First-principles data

Al₃Ga₃NAs₅ (No. 25), +1.6% biaxial strain in the (001) plane / MACE-MPA-0 (machine-learned potential) / volume 21.6 Å³/atom
ferroelectric LiNbO3 (R3c), +1.6% biaxial strain in the (10-10) plane / DFT (PBEsol) / energy relative to the unstrained cell 3.562 meV/atom / mean in-plane stress, positive in tension 3.701 GPa
In₂TeSe, two-dimensional crystal, +2% biaxial strain in its plane / HSE06@PBE / computed smallest direct gap 1.558 eV
Ba3ZrTi2O9 (Pmm2) / PW91 / mean electron mass 0.69 m_e
Ti4CN3 (Cmmm), +3.6% uniaxial strain along [001], other dimensions held / DFT (LDA) / computed band gap 0.00 eV
InCu₂ScO₄ (No. 164) / DFT (PBE) (remark: doubtful) / hole mass (harmonic mean over directions) 1.247 m_e
Al₃Ag₂Ni (No. 123), -1.5% biaxial strain in the (001) plane / DFT (PBEsol) / density of states within about 0.2 eV of the Fermi level 0.267 states/eV per atom / energy relative to the unstrained cell 1.669 meV/atom / mean in-plane stress, positive in tension -0.937 GPa
SnBaO₂ (No. 99) / rev-vdW-DF2 / density 6.533 g/cm³ / mean distance to the nearest neighbour 2.343 Å / lattice constant a 4.293 Å / lattice constant c 3.973 Å / mean distance from the Ba site to its 4 nearest neighbours 2.651 Å
MoZrS₄ (No. 187), -0.8% biaxial strain in the (0001) plane / PBE+D3(BJ) / lattice constant a 3.310 Å / lattice constant c 12.06 Å / density 4.575 g/cm³ / mean distance to the nearest neighbour 2.478 Å / shortest distance from Zr to its first shell of neighbours 2.518 Å / longest distance from Zr to its first shell of neighbours 2.518 Å
alpha-quartz silica (No. 154) / DFT (PBEsol) / energy relative to the P6322 structure -48.44 meV/atom
MoCo2B4 (Immm), -3% biaxial strain in the (010) plane / vdW-DF-cx / computed band gap 0.00 eV
W3MoS8 (P-6m2), +1.5% biaxial strain in the (0001) plane / PBE+D3(BJ) / strain normal to the (0001) plane -0.487 %
MoSeTe (No. 156), -0.75% biaxial strain in the (0001) plane / PET-OMat-S+D3(BJ) (machine-learned potential) / energy relative to the unstrained cell 1.420 meV/atom / mean in-plane stress, positive in tension -1.412 GPa
Sr2HfZrO6 (Fm-3m) / DFT (r2SCAN) / energy of formation -3.66 eV/atom
WMoSe6 (P4/mmm) / PET-OMAD-S (machine-learned potential) (remark: without LO-TO splitting) / top optical phonon 264 cm-1
4H-silver / EAM (force field) (remark: without LO-TO splitting) / top optical phonon 170 cm-1
SbB₂P₃ (No. 63) / DFT (PBEsol) / density of states within about 0.4 eV of the Fermi level 0.299 states/eV per atom
1T-titanium diselenide, -2% biaxial strain in the (0001) plane / DFT (LDA) (remark: without LO-TO splitting) / top optical phonon 319 cm-1
ZnPdW₆ (No. 123), -2.4% uniaxial strain along [110] / DFT (PBE) / volume 15.6 Å³/atom
WTaGe (No. 156) / PET-OMAD-S (machine-learned potential) (remark: without LO-TO splitting) / top optical phonon 224 cm-1
Li₃Sb (lithium antimonide) (No. 123) / AM05 / energy of formation -0.44 eV/atom
SnMgPb₃S₅ (No. 107) / DFT (PBEsol) / mean electron mass 0.23 m_e
Al₂Ga₃ScN₆ (No. 156), at 8 GPa / DFT (PBE) / lattice constant a 3.184 Å / lattice constant c 15.51 Å / density 4.784 g/cm³ / mean distance to the nearest neighbour 1.923 Å / shortest distance from Ga to its first shell of neighbours 1.936 Å / longest distance from Ga to its first shell of neighbours 1.961 Å
Li₄PCl (No. 166), -4.5% biaxial strain in the (0001) plane / GW (G0W0@PBE) / computed band gap 1.76 eV
VZrHfN₃ (No. 164), P-3m1 order with 33% unlike pairs / DFT (LDA) (remark: doubtful) / energy relative to the P3m1 order 0.135 meV/atom
Cr₃Si (trichromium silicide) (No. 223), -3.6% biaxial strain in the (111) plane / DFT (PBE) / volume 11.0 Å³/atom; vs measured: unstrained Cr3Si (Pm-3n): volume 11.81 Å³/atom (diffraction)
MoWO₆ (No. 123) / revPBE / volume 14.1 Å³/atom
WTaSe₂Te₂ (No. 156), +3% biaxial strain in the (0001) plane / DFT (PBEsol) / computed band gap 0.00 eV
PbHgTe₂ (No. 123) / DFT (PBEsol) / bulk modulus 48 GPa
rock-salt CdTe (Fm-3m) / DFT (PBEsol) / transverse speed of sound in a polycrystal 1.718 km/s / elastic Debye temperature 191.2 K; vs measured: CdTe (F-43m): Debye temperature 160.8 K (from elastic constants, limit T to 0 K); CdTe (zincblende, F-43m): transverse speed of sound 1.7 km/s (300 K)
HfO2 (Pca21), -0.5% uniaxial strain along [100] / HSE06@PBE / computed band gap 6.22 eV; vs measured: unstrained HfO2 (phase not stated): band gap 5.9 eV
CrTa₂C₃ (No. 12) / DFT (PBEsol) / density 12.15 g/cm³ / mean distance to the nearest neighbour 2.122 Å / lattice constant a 13.30 Å / lattice constant b 3.108 Å / lattice constant c 6.074 Å / β of the conventional cell 101.7 °